Crystal  lab value  Theory  Density of states within about 0.2 eV of the Fermi energy [states/eV per atom]  avg. Fermi velocity vF [10⁵ m/s]  Spin polarisation in the vicinity of the Fermi level [%]  Largest local magnetic moment (spin contribution) [μ_B]
fct iron platinum  ordered moment = 2.8 μB (for Fe, by neutron diffraction, on a bulk sample)  WC  0.638  5.098  -33.38  2.883